Computed values

compound & symmetry & case & measured & method & remark & average volume per atom [A^3/atom] \\
\hline
Rb2IrCl2Br4 & I4/mmm & - & - & SevenNet-0 (machine-learned potential) & - & 33.2 \\
C6H14Cl4CoN2 & P21/c, no. 14 & - & volume 10.79 Å³/atom (120 K, diffraction) & HSE06+D3 & - & 10.8 \\
intermetallic FeRu3 & I4/mmm, no. 139 & - & - & TM & not the ground state & 13.0 \\
Bi1 La2 N1 & P4/nmm, no. 129 & - & - & GGA-PBEsol & - & 26.8 \\
Hf3 N1 P1 & Cmcm, no. 63 & - & - & HSE06 & - & 15.4 \\
Mg3Cu2Zn2P4 & P-3m1 & -2.4% uniaxial strain along [11-20] & - & PET-MAD-S 1.6 (machine-learned potential) & - & 16.1 \\
C2H6O6 & P21/c, no. 14 & at 6 gigapascals & C2H6O6 (P21/c) at ambient pressure: volume 8.73 Å³/atom (100 K, diffraction) & HSE06+D3 & - & 7.0 \\
intermetallic Pd6NiAg & P4/mmm, no. 123 & uniaxial strain ε = +1% along [001] & - & MACE-MPA-0 (machine-learned potential) & - & 15.3 \\
C5 Ge7 Si4 & Pm, no. 6 & - & - & GGA-PBEsol & - & 15.7 \\
rock-salt YN & Fm-3m & +0.8% biaxial strain in the (110) plane & unstrained YN (Fm-3m): volume 14.50 Å³/atom (diffraction) & HSE06 & - & 14.7 \\
C2 Cl4 N3 P1 & Cmcm, no. 63 & under biaxial strain of +0.5% in the (001) plane & - & r2SCAN+D3(BJ) & - & 19.5 \\
As2 Ba1 Ge1 O8 & C2/m, no. 12 & - & - & PET-OMAD-S+D3(BJ) (machine-learned potential) & - & 13.7 \\
intermetallic TaPt3 & Pm-3m, no. 221 & under biaxial strain of -2% in the (110) plane & unstrained TaPt3 (Pmmn): volume 15.39 Å³/atom (diffraction) & TM & - & 15.3 \\
intermetallic Nb2W5 & R-3m, no. 166 & under biaxial strain of +2% in the (11-20) plane & - & MACE-MPA-0 (machine-learned potential) & - & 16.9 \\
strontium magnesium zinc antimonide (Sr4MgZnSb4) & Cm, no. 8 & under biaxial strain of -1.5% in the (001) plane & - & PET-OMAD-S (machine-learned potential) & - & 31.7 \\
intermetallic MgLa2Zn3Al4 & P-4m2, no. 115 & - & - & HSE06 & - & 21.0 \\
xenon & Fm-3m, no. 225 & - & - & LDA & - & 49.7 \\
S1 Se7 Sn3 Ti1 & P3m1, no. 156 & under biaxial strain of -1.5% in the (0001) plane & - & rVV10 & - & 25.2 \\
strontium lead tin oxide (Sr3PbSn2O9) & P-3m1, no. 164 & at 16 gigapascals & - & GGA-PBEsol & - & 12.8 \\
Cr3Ge & Pm-3n & -4.5% biaxial strain in the (111) plane & - & GGA-PBEsol & - & 11.0 \\
Mn2FeIr2CoAl2 & P-4m2 & - & - & PET-OMat-S (machine-learned potential) & - & 12.7 \\
chromium boride (CrB3) & R-3m, no. 166 & - & - & rSCAN & - & 7.9 \\
indium gallium phosphide (InGaP2) & R3m, no. 160 & ordering with R3m symmetry, 25% of pairs unlike & - & PET-MAD-S 1.6+D3(BJ) (machine-learned potential) & - & 22.6 \\
Al2 As2 Ga3 In1 Sb4 & P1, no. 1 & ordering with P1 symmetry, 43% of pairs unlike & - & r²SCAN & - & 27.8 \\
iron bismuth lead oxide (FeBi2PbO6) & R3, no. 146 & ordering with R3 symmetry, 42% of pairs unlike & - & PET-OMat-S (machine-learned potential) & - & 14.7 \\
SnRhF6 & R-3 & - & - & SevenNet-l3i5 (machine-learned potential) & - & 14.1 \\
CsCl-type ruthenium aluminide & - & under biaxial strain of -0.8% in the (110) plane & unstrained RuAl (Pm-3m): volume 13.39 Å³/atom (diffraction) & LDA & - & 12.8 \\
intermetallic Sr3Zn & P4/mmm, no. 123 & under biaxial strain of +2% in the (001) plane & - & GGA-PBEsol & - & 40.1 \\
S1 Se1 W1 & P-3m1, no. 164 & - & - & rev-vdW-DF2 & - & 19.3 \\
intermetallic WCo5PtAl & Amm2, no. 38 & - & - & MACE-MPA-0 (machine-learned potential) & - & 12.2 \\
yttrium bromide & R-3, no. 148 & - & - & HSE06+D3 & - & 36.4 \\
calcium titanium oxide (CaTi2O4) & Cmcm, no. 63 & - & volume 10.87 Å³/atom (diffraction) & r²SCAN & - & 10.8 \\